First-principles data

RbLaHgBr6 (P312), under 1 GPa by r2SCAN => calculated smallest valence-to-conduction band gap at the same k-point 2.637 eV
ordered GaP0.25As0.75 (P-4m2), at the lattice parameters of Al4PAs3 by revM06 => calculated smallest valence-to-conduction band gap at the same k-point 2.974 eV [expt.: GaP0.25As0.75 (alloy, F-43m): band gap 1.72 eV (film, photoluminescence)]
Cu2InGaO4 (C2/m) by DD-r2SCANH => calculated smallest valence-to-conduction band gap at the same k-point 2.481 eV
In3AlP3As (Cm) by HISS => calculated smallest valence-to-conduction band gap at the same k-point 2.042 eV
NaAgGa2S4 (I-4) by PBEsol+D3 => calculated smallest valence-to-conduction band gap at the same k-point 1.818 eV
Mg2AuGaSe4 (I-42m), under 2 GPa by HSE06 => calculated smallest valence-to-conduction band gap at the same k-point 1.975 eV
ordered Cd0.25Zn0.75S (Amm2) by HISS => calculated smallest valence-to-conduction band gap at the same k-point 3.480 eV [expt.: Cd0.25Zn0.75S (alloy, P63mc): band gap 3.2 eV (film, optical absorption)]
w-BN, +2.4% [11-20] uniaxial strain, lateral dimensions fixed by HSE06 => calculated smallest valence-to-conduction band gap at the same k-point 9.616 eV [expt.: BN (hexagonal (layered), P63/mmc): smallest direct gap 6.42 eV (film, 300 K, photocurrent excitation spectroscopy)]
RbCdSb (P63/mmc) by LC-ωPBE => calculated smallest valence-to-conduction band gap at the same k-point 4.967 eV
Sr2HgO3 (R-3m), on the lattice of Ba2HgO3 by HSE06 => calculated smallest valence-to-conduction band gap at the same k-point 3.241 eV
AgCuSc2Se4 (I-42m), +1.5% [001] uniaxial strain, lateral dimensions fixed by HISS+SOC => calculated smallest valence-to-conduction band gap at the same k-point 2.664 eV
Cu2B2S3Se (C2), +2% biaxial strain in the (001) plane by HSE06 => calculated smallest valence-to-conduction band gap at the same k-point 2.658 eV
GaAl5As6 (C222) by PBEsol => calculated smallest valence-to-conduction band gap at the same k-point 1.348 eV
Al3PSb2 (I-4m2), -1% biaxial strain in the (110) plane by r2SCANh => calculated smallest valence-to-conduction band gap at the same k-point 1.593 eV
MgB2C2 (Pnnm), +5.4% shear strain between [010] and [001] by HSE06 => calculated smallest valence-to-conduction band gap at the same k-point 2.592 eV
Cs2Mg3Zr2S8 (P-1) by DD-PBE0 => calculated smallest valence-to-conduction band gap at the same k-point 3.453 eV
SrSn5Te6 (C2/m) by HSE06 => calculated smallest valence-to-conduction band gap at the same k-point 0.710 eV, direction-averaged hole mass mh (harmonic mean) 0.119 m_e
ordered MgS0.2Se0.8 (I4/mmm), -1.5% isotropic strain within the (001) plane by GW (G₀W₀@r2SCAN) => calculated smallest valence-to-conduction band gap at the same k-point 3.712 eV
SnBr2 (C2/m), under 8 GPa by GLLB-SC => calculated smallest valence-to-conduction band gap at the same k-point 2.187 eV [expt.: SnBr2 (Pnma) at ambient pressure: band gap 3.4 eV (powder, 300 K, diffuse reflectance)]
ZnAlPS (R3m), +2% biaxial strain in the (10-10) plane by HSE06 => calculated smallest valence-to-conduction band gap at the same k-point 2.876 eV
AtBr3 (Cmc21), at the lattice parameters of AtCl3 by DD-r2SCANH => calculated smallest valence-to-conduction band gap at the same k-point 1.569 eV
Ba2ZnO2ClBr (I4mm) by HISS => calculated smallest valence-to-conduction band gap at the same k-point 5.225 eV
SiO2 (Cc) by DD-RSH-CAM => calculated smallest valence-to-conduction band gap at the same k-point 11.07 eV [expt.: SiO2 (P42/mnm): optical gap 8.75 eV (single crystal, 290 K, optical absorption threshold)]
akimotoite (MgSiO3) (R-3), +4.5% [0001] uniaxial strain, lateral dimensions fixed by SOGGA => calculated smallest valence-to-conduction band gap at the same k-point 5.582 eV [expt.: unstrained MgSiO3 (enstatite, Pbca): band gap 8.8 eV (300 K, normal-incidence specular reflectance)]
CuGaSnTe4 (I-4) by evGW@r2SCAN => calculated smallest valence-to-conduction band gap at the same k-point 1.245 eV
ordered Sn0.125Ge0.625Si0.25 (I-4) by HSE06 => calculated smallest valence-to-conduction band gap at the same k-point 0.979 eV
Al2NP (P3m1) by HSE06 => calculated smallest valence-to-conduction band gap at the same k-point 0.275 eV
W4S5Se3 (P3m1), at 0.5 GPa by r2SCAN+D3(BJ) => calculated smallest valence-to-conduction band gap at the same k-point 0.752 eV
ordered Sn0.25Si0.75 (P-4m2), under 0.5 GPa by PBE0 => calculated smallest valence-to-conduction band gap at the same k-point 1.730 eV
Ga4As2PSb (I-4) by AM05 => calculated smallest valence-to-conduction band gap at the same k-point 0.429 eV
TeO2 (Fdd2) by HSE06 (remark: doubtful: it relaxed to a cell whose proportions differ from the given one's by over 8%) => calculated smallest valence-to-conduction band gap at the same k-point 5.358 eV [expt.: TeO2 (alpha-TeO2 (paratellurite), P41212): smallest direct gap 3.79 eV (powder, diffuse reflectance spectroscopy)]
LaLuY2O6 (Pm), -1% [100] uniaxial strain by HSE06 => calculated smallest valence-to-conduction band gap at the same k-point 5.522 eV